Formula, Symmetry, Case, Functional, Remark, Result, lab value
Ag6MgPd2, No. 12, -, r2SCAN-L, -, N(E) within ~0.2 eV of EF 0.279 states/eV per atom, -
UO3, P212121, "(100) surface, 13.0 Å film", HISS, -, calculated smallest valence-to-conduction band gap at the same k-point 4.660 eV, bulk UO3 (P21): band gap 2.17 eV (experimental value quoted from Idriss)
OSeU, No. 129, "(100) facet, 5.7 Å film", PBEsol, doubtful, N(E) within ~0.2 eV of EF 2.084 states/eV per atom; spin polarisation of the electronic states near the Fermi level 99.62 %, -
AgAlLa4, No. 123, -, HSE06, -, N(E) within ~0.2 eV of EF 0.956 states/eV per atom, -